crystal; space group; case; functional; remark; mean atomic volume [Å³/atom]; expt.
alpha-MoTe2; -; -; vdW-DF2; -; 30; volume 24.96 Å³/atom (diffraction)
Pt2In; P6_3/mmc, hexagonal; at p = 5 GPa; DFT (PBEsol); -; 16; -
Fe6O; P-31m, trigonal; -; DFT (PBEsol); -; 11; -
HfTaCSi; R3m; -; SevenNet-l3i5 (machine-learned potential); -; 15; -
FeSi; P2_1/c, monoclinic; -; DFT (r2SCAN); -; 11; -
theta-Al2O3; -; -; rigid-ion Morse (force field); -; 9; volume 9.37 Å³/atom (diffraction)
Sc4RhCo2Hg; R-3m, rhombohedral; (0001)-plane biaxial strain: +2.4%; DFT (r2SCAN); doubtful; 18; -
InAl3N3Sb; Cm; -; MS-PBEl; -; 16; -
Y3Ru2In; P4/mmm, tetragonal; under uniaxial strain of +2% in the [100] direction; hybrid DFT (HSE06); -; 22; -
BaPdRhGe2; F222, orthorhombic; I-4m2 ordering; DFT (PBEsol); -; 21; -
Mg3Zn3S2Se4; Cm, monoclinic; -; hybrid DFT (HSE06); -; 24; -
BaIrGeO6; P312, trigonal; (0001)-plane biaxial strain: +2%; DFT (PBEsol); doubtful; 15; -